Calculated properties

Calculations on LaBaNO [R3m, no. 160] with MACE-MPA-0 (machine-learned potential) yield a volume of 20.0 Å³/atom. Calculations on Ga$_{3}$Nb$_{3}$Ti$_{7}$Sb$_{3}$ [P$\bar{6}$2m, no. 189] with MS0 yield a density of states within about 0.4 eV of the Fermi level of 0.770 states/eV per atom. With r2SCAN+D4, we obtain for 3R-copper gallium oxide a theoretical widest gap near the Fermi level of 1.341 eV and a theoretical gap between filled and empty levels of 1.341 eV. In the lab, it shows a band gap of 2.55 eV (powder, optical absorption). With PET-OMAD-S (machine-learned potential), we obtain for Ta2NbVO10 [Pm] an elastic Debye temperature of 298.2 K. Calculations on TlAl$_{3}$Au$_{4}$Ti$_{4}$ [P$\bar{4}$3m, no. 215] with HSE06 yield a volume of 19.1 Å³/atom. With rVV10, we obtain for Au$_{2}$SnF$_{8}$ [P$\bar{1}$, no. 2] a bulk modulus of 30 GPa. With LDA, we obtain for a 2D slab of SnVS$_{4}$ [C2/m, no. 12] (1L) a density of states within about 0.2 eV of the Fermi level of 0.399 states/eV per atom, a spin polarisation near the Fermi level of 57.52 % and a largest spin moment on one atom of 0.834 μB. Calculations on indium incorporated on the copper sublattice in L12 Cu$_{3}$Au [Pm$\bar{3}$m, no. 221] (on 1 of 24 sublattice sites) with r²SCAN yield a substitution energy of 0.12 eV. Calculations on Rh substituting for Au in Au [Fm-3m] (1 in 27) with r2SCAN+SOC (remark: doubtful) yield a density of states within about 0.4 eV of the Fermi level of 0.291 states/eV per atom. With rMS-RPBEl, we obtain for the (010) surface of W$_{3}$Ta [Immm, no. 71] (film 4.5 angstroms in thickness) a work function of 4.48 eV. Calculations on a neutral vacancy on the lead sublattice (next to 3 S and 3 Se) in Pb$_{2}$MgS$_{2}$Se [P3m1, no. 156] (calculated in a cell of 24 atoms) with HSE06 yield a theoretical widest gap near the Fermi level of 1.075 eV and a theoretical gap between filled and empty levels of 0.568 eV. Calculations on Zn$_{4}$Ca$_{4}$AsP$_{3}$H$_{4}$ [Cm, no. 8] with PET-OMat-S (machine-learned potential) yield a formation energy of -0.70 eV/atom. Calculations on the (100) surface of ZnHgTe$_{2}$ [Pmn2$_{1}$, no. 31] (film 4.4 angstroms in thickness) with HISS+SOC yield a theoretical band gap of 2.60 eV. Calculations on the (11$\bar{2}$0) surface of CdMgS$_{2}$ [R3m, no. 160] (film 8.1 angstroms in thickness) with HSE06 yield a theoretical band gap of 3.29 eV. Calculations on In$_{3}$PdTi$_{2}$Zr$_{10}$ [Pmm2, no. 25] (dopants on mutually distant sites) with HSE06 (remark: doubtful: it includes the strain energy of another functional's geometry) yield an interaction energy of the pair (negative for attraction) of -0.089 eV. Calculations on yttrium incorporated on the niobium sublattice in rhombohedral potassium niobate (on 1 of 7 sublattice sites) with LDA yield a net spin moment of the cell of 1.999 μB and a largest spin moment on one atom of 0.204 μB.